First-principles data

PtPdNi₂Si₂ (P4mm, No. 99) was studied in rev-vdW-DF2, where its formation energy equals -0.65 eV/atom.

AgBiOSe (P4/nmm, No. 129) ((110) in-plane biaxial strain of -3%) was studied in GGA-PBEsol, where its energy relative to the unstrained cell equals 17.22 meV/atom and its mean in-plane stress, positive in tension equals -5.213 GPa.

Within HSE06+D3(BJ), HfNbSe2Te2 (P-3m1) (remark: without LO-TO splitting) is found to have a highest zone-center phonon frequency of 304 cm-1.

Within mBEEF, gamma-TiAl (P4/mmm, No. 123) is found to have a density of states within about 0.2 eV of the Fermi level of 0.748 states/eV per atom and a mean Fermi velocity of 4.222 10⁵ m/s.

2H delafossite YCuO₂ was studied in HSE, where its lattice constant a equals 3.522 Å, its lattice constant c equals 11.41 Å, its density equals 4.999 g/cm³, its mean distance to the nearest neighbour equals 1.938 Å and its mean distance from Y to its 6 nearest neighbours equals 2.278 Å. Experiment gives it a = 3.522, c = 11.42 Å (powder).

In3Ga2AlP6 (C222) was studied in r²SCAN (remark: without LO-TO splitting), where its highest zone-center phonon frequency equals 418 cm-1.

Na2MgTiSe4 (I-4) (at 1 GPa) was studied in r²SCAN, where its volume equals 27.7 Å³/atom.

Within LAK, Ta4CSb2P (P-3m1) is found to have a computed band gap of 0.00 eV.